Calculated properties

formula	space group	method	atomic volume [Å³/atom]	measured
LiCoN	Pmma	r2SCAN+rVV10	10.5	-
PaIr3B2	P6/mmm	r2SCAN	13.6	-
CrB-type LaGa	-	PBE	28.0	-
Sc₂O₂Se	I4/mmm	r2SCAN+rVV10	14.6	-
KNa3Th2P4	P-3m1	r2SCAN+rVV10	25.6	-
Tb₂HfN₂S₂	P2₁/c	r2SCAN	18.5	-
BaPtGe3	I4mm	r2SCAN+rVV10	21.4	volume 21.31 Å³/atom (293 K, diffraction)
InHf₂SbO₈	Pc	r2SCAN	12.2	-
LiNbO3-type magnesium metastannate	-	r2SCAN+rVV10	11.0	-
Ba₂ZnP₂	Ibam	r2SCAN+rVV10	28.2	-
Y₃MgNi₂Ag	Pmmn	r2SCAN	21.8	-
La₄NiN	Cmcm	r2SCAN	27.0	-